Simulation summary

PET-OMAD-S (machine-learned potential) predicts that Na2HfMoO6 [R3] has a compression modulus of 124 GPa. DFT-PBEsol gives KTaS3 [R3m] (at 2 GPa) an average volume per atom of 22 Å³ per atom. DFT-PBE predicts that Sn3Si4Ge7 [R3m] has a lattice parameter along the a axis of 4.145 Å, a lattice constant c of 71.20 Å, a mass density of 4.595 g cm⁻³, a nearest-neighbor distance averaged over all atoms of 2.476 Å, a minimum first-shell distance around Ge of 2.412 Å and a longest Ge bond length in the first coordination shell of 2.683 Å. DFT-PBE predicts that norsethite MgBaC2O6 [R-3c] has an average volume per atom of 13 Å³ per atom. As measured, MgBaC2O6 (R32) has a volume of 12.21 Å³/atom (diffraction). DFT-PBEsol predicts that 4H-SiC [P63mc] (uniaxially strained by -0.8% along [0001]) has a static dielectric constant κ of 11. Experimentally, unstrained SiC (4H, P63mc) has a static permittivity of 9.7 (300 K). DFT (r2SCAN) predicts that D023 Al3Hf has a lattice parameter along the a axis of 3.973 Å, a lattice constant c of 17.05 Å, a mass density of 6.401 g cm⁻³ and a nearest-neighbor distance averaged over all atoms of 2.810 Å. As measured, it has a = 3.98 Å (ZrAl3 type (DO23), slightly Al-rich) and a density of 6.31 g/cm³ (X-ray). DFT-PBEsol predicts that Pb [Im-3m] has an average volume per atom of 30 Å³ per atom. Measurements on Pb (Fm-3m) find a volume of 30.33 Å³/atom (diffraction). LAK predicts that HfSi4C4Sn [R3m] has a N(E) within ~0.2 eV of E_F of 0.223 states/eV per atom. rev-vdW-DF2 predicts that ScGe2SbTe5 [P3m1] has an average volume per atom of 29 Å³ per atom. DFT (r2SCAN) predicts that AlBNAs [R3m] has a m_h* (harmonic average over directions) of 0.300 m_e. MACE-MPA-0 (machine-learned potential) gives tetragonal YOCl [P4/nmm] (-1.5% biaxial strain in the (001) plane) an average volume per atom of 17 Å³ per atom. In experiments on unstrained YOCl (P4/nmm), the volume is 16.75 Å³/atom (diffraction). DFT-PBE gives GaIn2As3 [I-4m2] (biaxially strained by -1.6% in the (001) plane) (remark: without LO-TO splitting) a highest optical phonon frequency at Γ of 242 cm⁻¹. DFT-PBE predicts that delta-MoN [P63mc] (at 10 GPa, started as P63mc) has a calculated electronic band gap of 0.0 eV. Experimentally, MoN (P63mc) at ambient pressure has a band gap of 0 eV (a metal, no gap). GFN1-xTB (tight binding) predicts that AlB3N2As2 [P3m1] has a lowest ω_opt(Γ) (< 0 if imaginary) of -119.5 cm⁻¹. PET-MAD-S 1.6 (machine-learned potential) predicts that SrSbP [P4/nmm] has an average volume per atom of 29 Å³ per atom. DFT (r2SCAN) predicts that FeCrSr2O5 [Fmm2] has a net magnetic moment μ of 0.0 μB/atom. DFT-PBE predicts that La3Co2Sn7 [Cmmm] has a net magnetic moment μ of 0.0 μB/atom. GW (G₀W₀@PBE) predicts that ZnMgSe2 [P3m1] has a calculated minimum direct energy gap of 2.697 eV. DFT-PBE gives CdZnBe2O4 [Pm] (uniaxial [100] strain of -1.5%, laterally clamped) an effective mass of electrons of 0.32 m_e. PW91 gives Ta [Fm-3m] (remark: doubtful: the cell is unstable against strain in DFT) a C11 of 104.5 GPa, a C12 of 233.1 GPa and a C44 of 48.79 GPa. PBEsol+D3(BJ) gives Au2H2PCl [Pm] a calculated minimum direct energy gap of 0.599 eV. DFT-PBE gives Cs2ClBr [C2/m] a lattice parameter along the a axis of 16.96 Å, a b lattice parameter of 5.112 Å, a lattice constant c of 8.871 Å, a mass density of 3.343 g cm⁻³, a nearest-neighbor distance averaged over all atoms of 3.586 Å and a cell angle beta (conventional cell) of 100.1 deg. DFT-PBEsol predicts that Sc2LaS4Br [P4/mmm] has a m_h* (harmonic average over directions) of 0.612 m_e, a modulus of rigidity (Hill average) of 15.35 GPa, a polycrystalline Young's modulus (Hill) of 42.27 GPa, a C11 of 92.41 GPa and a C12 of 59.86 GPa. MACE-MPA-0 (machine-learned potential) gives AlGa2In2P5 [R3m] a ΔH_f of -0.4 eV per atom. DFT-PBEsol gives Bi2NbTa [Imm2] a lowest ω_opt(Γ) (< 0 if imaginary) of 81.33 cm⁻¹. DFT-PBEsol gives AlFeO3 [R32] (external pressure of 6 GPa) a net magnetic moment μ of 0.0 μB/atom. As measured, AlFeO3 (orthorhombic, Pna21) at ambient pressure has a saturation moment per atom of 0.08 μB (powder, approximate, spontaneous magnetization per Fe). LAK gives PtGe4Se2Te3 [Cm] a N(E) within ~0.2 eV of E_F of 0.499 states/eV per atom. PET-OMat-S (machine-learned potential) predicts that MgCe [Pm-3m] (uniaxially strained by +1.6% along [001]) has a strain energy of 0.274 meV atom⁻¹ and a tension-positive uniaxial stress of 0.204 GPa. Stillinger-Weber (force field) gives CdHg2Te3 [Imm2] (-3% biaxial strain in the (010) plane) a strain energy of 13.15 meV atom⁻¹ and an average in-plane stress (σ_xx + σ_yy)/2 (tensile > 0) of -2.088 GPa. DFT-PBE predicts that Zn3CdS2Te2 [Cmm2] has a calculated minimum direct energy gap of 0.727 eV. MACE-MPA-0+D3(BJ) (machine-learned potential) gives CuAu-ordered GaInSb2 [P-4m2] a ΔH_f of -0.1 eV per atom. revPBE predicts that Sn3GeSi2N8 [Pm] (remark: doubtful) has a m_h* (harmonic average over directions) of 2.597 m_e.